{"formula": "Cu2(OH)Cl3", "sg": "P-1", "xc": "r2SCAN+rVV10", "formation energy from the elements [eV/atom]": -0.86}
{"formula": "Bi2Al5Se8Br5", "sg": "P3m1", "xc": "r2SCAN+D4", "formation energy from the elements [eV/atom]": -0.93}
{"formula": "aluminium niobate", "sg": "F-43m, No. 216", "xc": "GGA-PBE", "formation energy from the elements [eV/atom]": -2.80}
{"formula": "CsTlI2", "sg": "Fm-3m", "xc": "HSEsol", "formation energy from the elements [eV/atom]": -1.15}
{"formula": "PdAsP", "sg": "P2_13, No. 198", "xc": "r²SCAN", "formation energy from the elements [eV/atom]": -0.37}
{"formula": "zirconium triiodide", "sg": "Pmmn, No. 59", "xc": "r2SCAN+rVV10", "formation energy from the elements [eV/atom]": -1.11, "experiment": "ZrI3 (phase not stated): formation enthalpy -397.48 kJ/mol (298 K)"}
{"formula": "Ni15Nb2Sc3", "sg": "R-3m, No. 166", "xc": "GGA-PBE", "formation energy from the elements [eV/atom]": -0.40}
{"formula": "Ir3Na5O12", "sg": "R-3, No. 148", "xc": "r²SCAN", "formation energy from the elements [eV/atom]": -1.09}
{"formula": "Cs3SbF6", "sg": "Fm-3m, No. 225", "xc": "GGA-PBE", "formation energy from the elements [eV/atom]": -2.57}
{"formula": "Al3Hf5", "sg": "P6_3/mcm, No. 193", "xc": "r²SCAN", "formation energy from the elements [eV/atom]": -0.34}
{"formula": "2H β-gallium(II) selenide", "xc": "HSE06+D3", "formation energy from the elements [eV/atom]": -0.67, "experiment": "GaSe (P-6m2): formation enthalpy -159 kJ/mol, or -0.824 eV/atom (298 K)"}
{"formula": "V2HfS4", "sg": "C2/m, No. 12", "case": "ISPIN = 1", "xc": "r²SCAN", "formation energy from the elements [eV/atom]": -1.31}
{"formula": "Nb2O2N", "sg": "P-3m1, No. 164", "xc": "r2SCAN+rVV10", "formation energy from the elements [eV/atom]": -2.05}
{"formula": "BeW", "sg": "Pm-3m, No. 221", "xc": "GGA-PBE", "formation energy from the elements [eV/atom]": 0.34}
{"formula": "AlMn3Mo2", "sg": "P6_3/mmc, No. 194", "xc": "r²SCAN", "formation energy from the elements [eV/atom]": -0.03}
{"formula": "Be3Pd2Ni", "sg": "P4/mmm, No. 123", "xc": "r²SCAN", "formation energy from the elements [eV/atom]": -0.52}
{"formula": "Ta8LaN", "sg": "I4mm, No. 107", "xc": "r²SCAN", "formation energy from the elements [eV/atom]": -0.14}
{"formula": "sodium yttrium bromide", "sg": "R-3, No. 148", "xc": "r2SCAN+rVV10", "formation energy from the elements [eV/atom]": -1.92}
{"formula": "Co2O(SO4)", "sg": "I41/amd", "xc": "r2SCAN+U+rVV10", "formation energy from the elements [eV/atom]": -1.40}
{"formula": "ZnGdI5", "sg": "P4/n, No. 85", "xc": "r²SCAN", "formation energy from the elements [eV/atom]": -1.17}
{"formula": "manganese bicarbonate", "sg": "Pbca, No. 61", "xc": "r2SCAN+U+rVV10", "formation energy from the elements [eV/atom]": -1.51}
{"formula": "Tl2Pd4SrRb", "sg": "C2/c, No. 15", "xc": "r²SCAN", "formation energy from the elements [eV/atom]": -0.34}
{"formula": "OsRuBaO6", "sg": "P312, No. 149", "xc": "r²SCAN", "formation energy from the elements [eV/atom]": -1.68}
{"formula": "Zn11Sm3", "sg": "Immm, No. 71", "xc": "GGA-PBE", "formation energy from the elements [eV/atom]": -0.34}